formula & symmetry & case & theory & result & lab value \\
\hline
Re14RuOs & P3m1 & - & DFT-r2SCAN & K_0 382 GPa & - \\
MnGe3O8 & Immm & - & DFT-HSE06 & theoretical min. direct gap 2.50 eV & - \\
CoGaAs & F-43m & - & DFT-r2SCAN & theoretical VBM–CBM gap 0.00 eV & - \\
CsRbCl & R3m & spin-orbit: if heavy & DFT-r2SCAN & 300 K resistivity of 8-nm-wide square nanowires from r2SCAN, corrected for spin-orbit interaction where applicable 37.3 μΩ-cm & - \\
Cs2CdSnTe4 & I-42m & temperature: 300 & Boltzmann equation in the hybrid HSE06 & direction-averaged lattice thermal conductivity κ_lat at 300 K from the HSE06 phonon BTE 0.60 W/mK; lowest principal lattice thermal conductivity (LTC) at 300 K from an HSE06 phonon BTE calculation 0.36 W/mK; ratio of maximum to minimum directional lattice thermal conductivity at 300 K from the Boltzmann transport equation with HSE06 3.06; average fractional linewidth Γ/ω at T = 300 K from the HSE06 phonon BTE 3.73 %; off-diagonal share of the lattice thermal conductivity at 300 K in an HSE06 BTE calculation 12.31 % & - \\
Ni4SiB(210) surface & Pm & non-spin-polarized & DFT-r2SCAN & γ_surf 2.09 J/m² & - \\
Ag2ZnIn2S5 & Cm & - & DFT-r2SCAN & atomic volume 23.5 A^3/atom & - \\
Fe3Co4Ga & Im-3m & - & DFT-r2SCAN & formation energy from the elements -0.22 eV/atom & - \\
Nb2Si3Sb & P4mm & - & DFT-PBEsol & formation energy from the elements -0.52 eV/atom & - \\
Mg4GeO6 & R-3m & temperature: 300, bands: hse06, carriers: electrons, doping: 19 & AMSET (r²SCAN's bands fitted to HSE06's, without spin-orbit coupling) & n-type Seebeck coefficient S (10¹⁹ cm⁻³, 300 K, AMSET) -147 uV/K; maximum n-type power factor at 300 K (AMSET) 2.8 μW/(cm K²); peak n-type thermoelectric power factor S²σ at 300 K along the most favorable axis, from AMSET 3.1 μW/(cm K²); AMSET n-type PF_best/PF_worst at 300 K and the optimal doping for the best axis 1.2; maximum n-type thermoelectric figure of merit at 300 K for an assumed κ_L 0.07 & - \\
CsRbTlAsTe3 & P213 & - & r²SCAN+rVV10 & mass density 5.11 g/cm³; decomposition energy ΔE_d (compound minus competing phases) 18 meV/atom; E_coh per atom 2.75 eV/atom & - \\
ThNi2Si2 & I4/mmm & - & DFT-r2SCAN & formation energy from the elements -0.85 eV/atom & - \\
Nb3Tc2Ru2Zn2 & I4/mmm & - & DFT-PBEsol & magnetization M 0.00 μ_B/atom & - \\
Re2Os4Ir & P6_3/mmc & - & DFT-r2SCAN & formation energy from the elements -0.10 eV/atom & - \\
half-Heusler ZrNiGe & F-43m & - & r²SCAN+rVV10 & K_0 153 GPa & - \\
Cu2ZnTiTe4 & P-42m & temperature: 900, bands: hse06, carriers: holes, doping: 19 & r²SCAN's bands fitted to HSE06's (with spin-orbit coupling) & SOC-included HSE06 gap of the input bands 1.78 eV & - \\
Pb2SeS & R-3m & temperature: 900, bands: hse06, carriers: electrons, doping: 19 & strained cells' stresses (r²SCAN+rVV10) & AMSET input longitudinal modulus 99 GPa & - \\
Dy6MgSc2HfS14 & P2/m & - & r²SCAN+rVV10 & formation energy from the elements -2.26 eV/atom & - \\
Th2FeB10 & Pbam & - & DFT-r2SCAN & formation energy from the elements -0.62 eV/atom & - \\
Cs3In5Cl12 & Im-3m & - & r²SCAN+rVV10 & theoretical VBM–CBM gap 0.00 eV & - \\
BaAc3Co3NiC8 & P41 & temperature: 600, bands: hse06, carriers: electrons, doping: 19 & strained cells' levels (r²SCAN, without spin-orbit coupling) & deformation potential Ξ of the conduction band 0.8 eV & - \\
Sc6O5 & C2/m & - & isotropic Eliashberg theory in r²SCAN & T_c (isotropic Migdal–Eliashberg) 9.1 K & - \\
V2O5 & P4/nmm & - & DFT-r2SCAN & atomic volume 12.8 A^3/atom & V2O5 (Pmmn): volume = 12.91 Å³/atom (diffraction) \\
MnFe3GeSi3 & R3 & - & DFT-r2SCAN & formation energy from the elements -0.18 eV/atom & - \\
LiGaGeSi2As2 & R3m & temperature: 300, mass of: Li, mass: 23.0 & Boltzmann equation in PET-MAD, on a structure that the potential relaxed and DFT didn't, with Li's mass set to 23 & average lattice thermal conductivity at 300 K from the Boltzmann transport equation (machine-learned potential, mass of one element changed) 11.57 W/mK; maximum directional κ_lat at T = 300 K from the phonon BTE with an ML potential and an artificial mass for one element 15.15 W/mK; lowest directional κ_L at 300 K from the phonon Boltzmann transport equation using a machine-learning interatomic potential, with one element's mass modified 4.42 W/mK; κ_lat anisotropy (max/min) at 300 K from the phonon BTE using an ML potential, with mass substitution on one element 3.43; isotopically pure κ_lat at 300 K (orientational average, phonon BTE, machine-learned force field, mass substitution on one element) 12.03 W/mK; MLIP-BTE average phonon linewidth normalized by frequency at 300 K with mass substitution on one element 0.96 % & - \\
TaS3 & Pnma & - & vdW-DF3-opt2 & atomic volume 17.9 A^3/atom & TaS3 (P21/m): volume = 18.56 Å³/atom (diffraction) \\
Li3Hf2Zr2Ni4In3Pb & Cm & - & DFT-HSE06 & theoretical VBM–CBM gap 0.61 eV & - \\
1T-NbTe2 & P-3m1 & - & vdW-DF-cx & mass density 7.51 g/cm³; decomposition energy ΔE_d (compound minus competing phases) 44 meV/atom; total DOS at the Fermi energy 0.71 per eV per atom & NbTe2 (hexagonal): density = 7.6 g/cm³ (298 K) \\
aluminum orthoarsenate (AlAsO4) & Cmmm & temperature: 300 & DFT-r2SCAN & lattice thermal conductivity along [001] at 300 K obtained by solving the BTE with r2SCAN force constants 68.13 W/mK & - \\
cubic yttrium sesquioxide & Ia-3 & temperature: 300 & Boltzmann equation in r²SCAN & isotropic average of the lattice thermal conductivity at 300 K at the r2SCAN level 13.3 W/mK; lowest directional κ_L at 300 K (r2SCAN, phonon BTE) 13.30 W/mK; κ_L anisotropy (max/min) at 300 K from the r²SCAN phonon BTE 1.00; mean ratio of phonon line width to phonon frequency at 300 K (DFT-BTE, r2SCAN) 1.26 %; fraction of the phonon thermal conductivity carried by interband tunneling at 300 K (r2SCAN BTE) 6.66 % & thermal conductivity = 14 W/(m K) (cubic, polycrystal, 300 K) \\
Zr2TiS3Cl3 & P-1 & - & r²SCAN+rVV10 & magnetization M 0.00 μ_B/atom & - \\
Al32O47 & C2 & - & DFT-r2SCAN & atomic volume 8.6 A^3/atom & - \\